Crystal  Space group  System  measured  Method  Remark  Result
orthorhombic perovskite lanthanum scandate  -  temperature: 300  -  Boltzmann equation in the hybrid HSE06  -  directionally averaged HSE06 κL at room temperature 5.18 W/m-K; smallest eigenvalue of κ_lat (HSE06, phonon BTE, T = 300 K) 4.61 W/m-K; κL anisotropy (max/min) at room temperature from the HSE06 phonon BTE 1.23; HSE06 mean relative line width of the phonon modes at room temperature from the Peierls-Boltzmann equation 2.70 %; relative weight of the Wigner coherence term in κ_lat at room temperature (BTE with the HSE06 hybrid functional) 8.00 %
KGeSb  R3m  temperature: 300, bands: hse06, carriers: electrons, doping: 19  -  r2SCAN's bands fitted to HSE06's (with spin-orbit coupling)  -  bandgap of the input band structure (HSE06 with SOC) 0.74 eV
chalcopyrite cadmium tin arsenide  -  -  formation enthalpy = -60.7 kJ/mol  HSE06  -  E_form -0.19 eV/atom
KCu2VO4  Pmn21  -  -  HSE06  -  E_form -1.63 eV/atom
BaCd2BiSb  Pnma  -  -  rev-vdW-DF2  -  density 7.09 g/cm3; energy relative to the most stable decomposition products 38 meV per atom; electronic density of states at the Fermi level N(EF) 0.01 per eV per atom
CdBe5Se6 (40-1)  P2_1  -  -  r²SCAN  -  E_surf 0.38 J/m2
NdYO2(O2)  Cm  temperature: 300  -  r²SCAN  -  κL,c(300 K) from DFT (r2SCAN) + phonon BTE 8.71 W/m-K
CaZr2O5  P2_1/c  -  -  HSE06  -  theoretical direct gap Eg^dir 4.96 eV; theoretical E_gap with SO coupling 4.96 eV; density 5.62 g/cm3; energy relative to the most stable decomposition products 54 meV per atom
BaSrV2O6  P4/mmm  double counting: following, bands: r2scan, kelvin: 600  -  r2SCAN+DMFT at 600 K  -  change in resistivity ρ on lowering the assumed scattering rate from Γ to Γ/10 70 %
Pb4Sb2Te  R-3m  -  -  r²SCAN  -  E_form -0.18 eV/atom
InMo3Te3  P63/m  -  -  r²SCAN  -  atomic volume 26.2 Å³/atom
Hf2B2N  R-3m  -  -  PBEsol  -  density 12.48 g/cm3; energy relative to the most stable decomposition products 49 meV per atom; electronic density of states at the Fermi level N(EF) 0.20 per eV per atom
GdRu2Sb  Fm-3m  temperature: 300  -  Boltzmann equation in PET-OMat, on a structure that the potential relaxed and DFT didn't  without scattering by electrons or spins  Tr(κL)/3 at room temperature (BTE, ML interatomic potential) 8.01 W/m-K; BTE-calculated κ_latt in the direction of easiest heat flow at room temperature (ML interatomic potential) 8.01 W/m-K; min. principal κL (300 K, BTE, MLIP) 8.01 W/m-K; κL,max/κL,min at room temperature (MLIP, BTE) 1.00; directionally averaged lattice thermal conductivity κL of the isotopically pure crystal at room temperature from the phonon BTE with an ML potential 8.75 W/m-K; 300 K lattice thermal conductivity (LTC) along a from the Peierls–Boltzmann equation using a machine-learned potential 8.01 W/m-K
Cs8Cd9Te15  Cm  gap: HSE06, wavelength: 589, thickness: 500  -  r2SCAN with spin-orbit coupling, by independent particles and with the shift to HSE06's gap, where absorption reaches 1 per μm  -  photon energy at which the absorption coefficient reaches 1 μm⁻¹ with spin-orbit coupling 1.24 eV
CaGe  Cmcm  -  -  r²SCAN  -  E_form -0.76 eV/atom
digallium pentatelluride (Ga2Te5)  P4/nnc  -  Ga2Te5 (I4/m): smallest direct gap = 1.36 eV (film, optical absorption corrected for scattering)  HSE06  -  theoretical Eg 0.97 eV